{"compound": "Al4P3Sb", "space_group": "P-4m2", "method": "PBEsol", "effective mass of electrons [m_e]": 0.29}
{"compound": "CaMg2Hf9P3", "space_group": "P-3m1, no. 164", "method": "MACE-MPA-0 (machine-learned potential)", "bulk modulus B [GPa]": 105}
{"compound": "Ru3Ag2Co2", "space_group": "C2/m", "method": "PBEsol", "volume per atom [Å3/atom]": 13.5}
{"compound": "FeCoPd4Pt10", "space_group": "C2/m, no. 12", "method": "PBEsol", "volume per atom [Å3/atom]": 14.8}
{"compound": "MoCu2Co", "space_group": "Cmcm", "method": "MACE-MPA-0 (machine-learned potential)", "formation energy per atom [eV per atom]": 0.18}
{"compound": "RuNi2Pt2Pd", "space_group": "P4/mmm", "system": "-2% biaxial strain in the (001) plane", "method": "LDA", "electronic DOS in a window of about ±0.2 eV centered on the Fermi energy [states/eV per atom]": 1.562, "spin polarization ratio near the Fermi energy [%]": -27.58, "maximum atom-resolved spin moment [μB]": 0.433}
{"compound": "WSb2", "space_group": "I4/mcm", "method": "PET-OMAD-S (machine-learned potential)", "ΔE relative to Pnnm [meV per atom]": -42.15}
{"compound": "MgCu2SiSSe3", "space_group": "Cm, no. 8", "method": "PET-MAD-S 1.6 (machine-learned potential)", "remark": "without LO-TO splitting", "highest optical phonon frequency at Γ [cm^-1]": 446}
{"compound": "AgScPt2Ga2", "space_group": "P-3m1", "method": "HSE06", "remark": "doubtful: it includes the strain energy of another functional's geometry", "formation energy per atom [eV per atom]": -0.84}
{"compound": "Pb2RuTaO6", "space_group": "P4/mmm, no. 123", "system": "+2% biaxial strain parallel to (110), zero out-of-plane strain", "method": "PBEsol+DMFT", "maximum long-time d-shell magnetic moment in the paramagnetic phase [μB]": 0.577, "largest equal-time local magnetic moment of any d shell [μB]": 1.350, "m*/m_band": 1.903}
{"compound": "WPd2Au", "space_group": "R-3m, no. 166", "method": "PET-MAD-S 1.6 (machine-learned potential)", "formation energy per atom [eV per atom]": 0.02}
{"compound": "Bi2Sb4Se9", "space_group": "P-1", "method": "GW (G0W0 from r2SCAN)", "calculated smallest direct gap [eV]": 0.327}
{"compound": "La2Pt8NiPd", "space_group": "P6/mmm, no. 191", "system": "+1% isotropic strain within the (10-10) plane", "method": "r2SCAN", "electronic DOS in a window of about ±0.4 eV centered on the Fermi energy [states/eV per atom]": 0.690, "total energy per atom referenced to zero strain [meV per atom]": 3.377, "average in-plane stress (tensile positive) [GPa]": 2.824}
{"compound": "MnFe8Co3Pd4", "space_group": "P4mm, no. 99", "method": "PBEsol", "electronic DOS in a window of about ±0.4 eV centered on the Fermi energy [states/eV per atom]": 0.954, "spin polarization ratio near the Fermi energy [%]": -37.66, "maximum atom-resolved spin moment [μB]": 2.991}
{"compound": "ordered HfSn0.5Si0.5O4", "space_group": "Imm2, no. 44", "method": "r2SCAN", "calculated smallest direct gap [eV]": 3.276}
{"compound": "IrMn3Ag2", "space_group": "Pm", "method": "r2SCAN", "formation energy per atom [eV per atom]": -0.05}
{"compound": "Ti2Ni3Cu3", "space_group": "R32, no. 155", "method": "PBEsol", "volume per atom [Å3/atom]": 12.0}
{"compound": "K2PdH3Cl", "space_group": "Amm2", "method": "PET-MAD-S 1.6 (machine-learned potential)", "remark": "without LO-TO splitting", "highest optical phonon frequency at Γ [cm^-1]": 1997}
{"compound": "SrSc2ZrO6", "space_group": "P4/mmm, no. 123", "method": "GW (G0W0 from PBEsol)", "calculated smallest direct gap [eV]": 2.511}
{"compound": "MoPt3Si2", "space_group": "P4/mmm, no. 123", "method": "LDA", "volume per atom [Å3/atom]": 14.0}
{"compound": "ordered CuIn0.5Al0.5S1.5Te0.25Se0.25", "space_group": "P1, no. 1", "system": "at a pressure of 2 GPa", "method": "r2SCAN", "directionally averaged hole effective mass (harmonic mean) [m_e]": 0.481}
{"compound": "C14H10In2Cl4O4", "space_group": "P-1, no. 2", "system": "in the C14H10Al2Cl4O4 lattice", "method": "rVV10", "remark": "without LO-TO splitting", "highest optical phonon frequency at Γ [cm^-1]": 3136}
{"compound": "C30H36Br2N2O4", "space_group": "P-1, no. 2", "system": "at a pressure of 0.5 GPa", "method": "HISS", "calculated VBM–CBM gap [eV]": 2.73}
{"compound": "ordered In0.75Al0.25P0.5Sb0.5", "space_group": "Amm2, no. 38", "method": "PBE0", "calculated smallest direct gap [eV]": 1.307}
{"compound": "Sr2Ca2Sb2Te", "space_group": "I4/mmm, no. 139", "method": "MACE-MPA-0 (machine-learned potential)", "remark": "without LO-TO splitting", "highest optical phonon frequency at Γ [cm^-1]": 317}
{"compound": "Nb6WPd", "space_group": "I4/mmm, no. 139", "method": "SevenNet-0 (machine-learned potential)", "bulk modulus B [GPa]": 200}
{"compound": "TiNbPtSi3", "space_group": "Amm2, no. 38", "method": "PET-OMat-S (machine-learned potential)", "formation energy per atom [eV per atom]": -0.52}
{"compound": "NiSeTe", "space_group": "P2_13, no. 198", "system": "at a pressure of 2.5 GPa", "method": "PET-OMat-S (machine-learned potential)", "volume per atom [Å3/atom]": 19.0}
{"compound": "In5GaAlP7", "space_group": "R3m, no. 160", "method": "GFN1-xTB (tight binding)", "volume per atom [Å3/atom]": 25.0}
{"compound": "Ti2TaAl3", "space_group": "Cmmm, no. 65", "method": "LDA", "electronic DOS in a window of about ±0.2 eV centered on the Fermi energy [states/eV per atom]": 0.690}
{"compound": "MgO2", "space_group": "Pa-3", "method": "LDA", "calculated smallest direct gap [eV]": 4.162, "experiment": "MgO2 (Pa-3): optical gap 4.41 eV (nanostructure, UV-Vis absorption)"}
{"compound": "CaTlInPbBr6", "space_group": "R3, no. 146", "method": "HSE06", "a-axis length [Å]": 8.023, "unit cell dimension c [Å]": 20.34, "mass density [g/cm^3]": 4.594, "avg. NN distance rNN [Å]": 3.014}